crystal & space group & expt. & method & remark & result \\
\hline
Fe2Co2Ni & R-3m & - & DFT (r2SCAN) & - & largest atomic moment 3.01 μB; magnetisation 2.15 T; size of the spin polarisation at Fermi level 67 %; lead of parallel spins over the best other order 134 meV per magnetic atom \\
NiHPO₄·4H₂O & P1, no. 1 & - & DFT (PBEsol) & - & largest atomic moment 1.55 μB; magnetisation 0.00 T; lead of parallel spins over the best other order -6 meV per magnetic atom \\
Ni₂Y₃ & C2/m, no. 12 & - & DFT (r2SCAN) & - & largest atomic moment 0.07 μB; magnetisation 0.04 T; size of the spin polarisation at Fermi level 19 %; lead of parallel spins over the best other order 12 meV per magnetic atom \\
Mg₇Fe₄O₁₈H₁₀ & P3̄m1, no. 164 & - & r2SCAN+rVV10 & - & largest atomic moment 3.51 μB; magnetisation 0.00 T; lead of parallel spins over the best other order -289 meV per magnetic atom \\
VScCl₆ & C2/c, no. 15 & - & r2SCAN+U+rVV10 & the magnetic order is undecided & largest atomic moment 1.75 μB; magnetisation 0.00 T; lead of parallel spins over the best other order 0.0 meV per magnetic atom \\
LuB & Fm-3m & - & DFT (r2SCAN) & - & largest atomic moment 0.42 μB; magnetisation 0.00 T; size of the spin polarisation at Fermi level 0.0 %; lead of parallel spins over the best other order -2 meV per magnetic atom \\
Mn₃AgSe₄ & I4̄2m, no. 121 & - & r2SCAN+rVV10 & - & largest atomic moment 4.22 μB; magnetisation 0.82 T; size of the spin polarisation at Fermi level 100 %; lead of parallel spins over the best other order 7 meV per magnetic atom \\
FeCoRuSi & F-43m & saturation moment per atom = 1.2 μB (5 K, isothermal magnetisation) & DFT (r2SCAN) & - & largest atomic moment 3.13 μB; magnetisation 1.22 T; size of the spin polarisation at Fermi level 91 %; lead of parallel spins over the best other order 194 meV per magnetic atom \\
CuGeTeO₆ & Pc, no. 7 & - & DFT (r2SCAN) & - & largest atomic moment 0.71 μB; magnetisation 0.00 T; lead of parallel spins over the best other order -2 meV per magnetic atom \\
IrAg₂K₂O₄ & C2/m, no. 12 & - & DFT (r2SCAN) & - & largest atomic moment 1.12 μB; magnetisation 0.00 T; lead of parallel spins over the best other order -48 meV per magnetic atom \\
Au₂Gd & I4/mmm, no. 139 & - & DFT (r2SCAN) & - & largest atomic moment 7.09 μB; magnetisation 0.00 T; size of the spin polarisation at Fermi level 0.0 %; lead of parallel spins over the best other order -8 meV per magnetic atom \\
Fe₈N & I4/mmm, no. 139 & ordered moment = 2.8 μB (α'', powder, for Fe, 298 K, average over Fe sites, approximate, neutron diffraction), saturation magnetisation = 2.41 T (298 K) & DFT (r2SCAN) & - & largest atomic moment 3.02 μB; magnetisation 2.43 T; size of the spin polarisation at Fermi level 39 %; lead of parallel spins over the best other order 152 meV per magnetic atom \\